Computed values

Within DFT-PBE, a two-dimensional (2D) nanosheet of S₃Se₃TiZr₂ is found to have an a of 6.334 Å, an average nearest-neighbor distance ⟨dNN⟩ of 2.525 Å and a geometric thickness (center to center of the outermost atoms) of 3.000 Å.

Within DFT-PBE, CoSbSi (Pbca) is found to have an a of 5.702 Å, a lattice parameter b of 6.332 Å and a unit-cell edge length c of 11.30 Å.

Within DFT-PBE, ordered Si₀.₅Sn₀.₅ (Fm3̄m) (-0.75% (001) biaxial strain) (remark: without LO-TO splitting) is found to have a highest-frequency Γ mode without LO–TO splitting of 196 cm^-1.

MnAl2O4 spinel (Fd-3m) was studied in LDA+U, where its max. atomic spin moment ms equals 4.422 μB. Experiment gives it an ordered moment of 3.91 μB (cubic, for Mn, 4.2 K).

Within DFT-PBE, rock-salt HfN (Fm-3m) is found to have a D(E) averaged from about 0.2 eV below to about 0.2 eV above EF of 0.303 states/eV per atom and an average band velocity magnitude at EF of 10.94 10⁵ m/s.

Within r²SCAN+rVV10, double perovskite Ba₂CoMoO₆ is found to have a net magnetization of 0.30 μB/atom.

LiBiO₃ (lithium bismuthate) (R3̄c) was studied in DFT-PBE, where its a equals 5.456 Å, its unit-cell edge length c equals 14.46 Å, its theoretical density equals 7.052 g/cm3 and its average nearest-neighbor distance ⟨dNN⟩ equals 1.969 Å.

fluorite-type Al₂Cu (Fm3̄m) (pressurized to 20 GPa) was studied in PET-OMat-S (machine-learned potential), where its cell volume per atom equals 13.8 Å³ per atom. In the lab, Al2Cu (I4/mcm) at ambient pressure shows a volume of 14.96 Å³/atom (diffraction).

Within PBE+U, Li₄Mn₅Ni₃O₁₆ (Cm) is found to have a net magnetization of 0.68 μB/atom.

C₂N₃Zr₅ (R3̄m) (biaxially strained by -2.25% in the (0001) plane, cell otherwise fixed) was studied in DFT-PBE, where its average nearest-neighbor distance ⟨dNN⟩ equals 2.276 Å, its shortest N–neighbor distance in the first coordination shell equals 2.262 Å and its longest N–X distance (X = first-shell neighbor) equals 2.314 Å.

Within MACE-MPA-0+D3(BJ) (machine-learned potential), Se₄SnZr (P3̄m1) (+1.2% (0001) biaxial strain) is found to have a cell volume per atom of 25.7 Å³ per atom.

Within PBE+D3(BJ), GeSe₆Sn₂ (P3̄1m) (pressurized to 4.5 GPa) is found to have a cell volume per atom of 22.0 Å³ per atom.